DFT results

HSE12s gives a (10-10)-oriented CoPt2Ni3 surface [P-3m1, trigonal] (6.8 Å thin film) (remark: doubtful: the run may have ended in a false, metastable or unconverged electronic or spin state) a max. atomic spin moment ms of 2.602 μB. PET-MAD-S 1.6 (machine-learned potential) predicts that a (10-10)-oriented LiSnS2 surface [R-3m, rhombohedral] (8.7 Å thin film) has a surface energy γ of 0.3 J/m^2. DFT-PBEsol gives the neutral Nb_Li defect (site 1 of 3) in Li5NbO5 [C2/c, monoclinic] (44-atom host supercell, chemical potentials taken from the elemental phases) a ΔEf of 3.6 eV. DFT-r2SCAN gives the (010) surface of Mg3Au2Zn4 [C2/m] (4.3 Å film) a density of states N(E) averaged over approximately EF ± 0.2 eV of 0.451 states/eV per atom. DFT-r2SCAN gives the Mn_Cr defect in TiCr2Pt9 [P4/mmm, tetragonal] (1 in every 8 substituted) a density of states N(E) averaged over approximately EF ± 0.4 eV of 0.829 states/eV per atom, a DOS spin polarization near EF of 42.43 %, a net magnetic moment of the simulation cell (spin only) of 25.74 μB and a max. atomic spin moment ms of 4.204 μB. DFT-HSE06 gives the neutral Ge_i defect in Ge11Si [P1, triclinic] (36-site supercell) a calculated largest energy gap near the Fermi level of 0.652 eV and a calculated energy separation between the highest filled and lowest empty states of 0.000 eV. PET-MAD-S 1.6 (machine-learned potential) gives alpha2-Ti3Al an atomic volume of 17 Å3/atom. Experimentally, Ti3Al (P63/mmc) has a volume of 16.72 Å³/atom (300 K, diffraction). DFT-HSE06 gives the (110) surface of Cs2RbScF6 [Fm-3m] (13.2 Å film) a mean nearest-neighbour distance of 2.286 Å, a film thickness measured between the outermost atomic centers of 12.20 Å and a minimum interatomic distance of 1.970 Å. vdW-DF2 predicts that V6NiP [P3, trigonal] (remark: doubtful: it includes the strain energy of another functional's geometry) has an E_form of -0.2 eV atom⁻¹. DFT-PBEsol predicts that La2P2SeS [Pnma, orthorhombic] has an effective mass of electrons of 0.33 m0. vdW-DF3-opt1 gives a (110)-oriented Li2O surface [Fm-3m, cubic] (4.9 Å thin film) a calculated Eg^dir of 3.232 eV. DFT-PBEsol gives MgVO3 [Cmcm] a lowest optical phonon frequency at Γ (imaginary shown as negative) of 89.52 1/cm. DFT (LDA) gives the I_Te defect (next to 4 Hg) in Hg3ZnSe2Te2 [Pm, monoclinic] (1 in every 8 substituted) a calculated energy separation between the highest filled and lowest empty states of 0.000 eV. SOGGA predicts that P substituting for As (site 1 of 3) in Al5As3Sb2 [R3m] (1 in 21) (remark: doubtful: it includes the strain energy of another functional's geometry) has an energy of substitution of -0.1 eV. DFT-PBEsol gives the Al_Li defect in LiEuH3 [Pm-3m, cubic] (1 in every 7 substituted) a density of states N(E) averaged over approximately EF ± 0.4 eV of 0.225 states/eV per atom, a DOS spin polarization near EF of 80.06 %, a net magnetic moment of the simulation cell (spin only) of 50.66 μB and a max. atomic spin moment ms of 6.817 μB. DFT-r2SCAN predicts that a (010)-oriented VMoO5 surface [Cm, monoclinic] (5.6 Å thin film) has a mean nearest-neighbour distance of 1.735 Å, a film thickness measured between the outermost atomic centers of 5.365 Å and a minimum interatomic distance of 1.683 Å.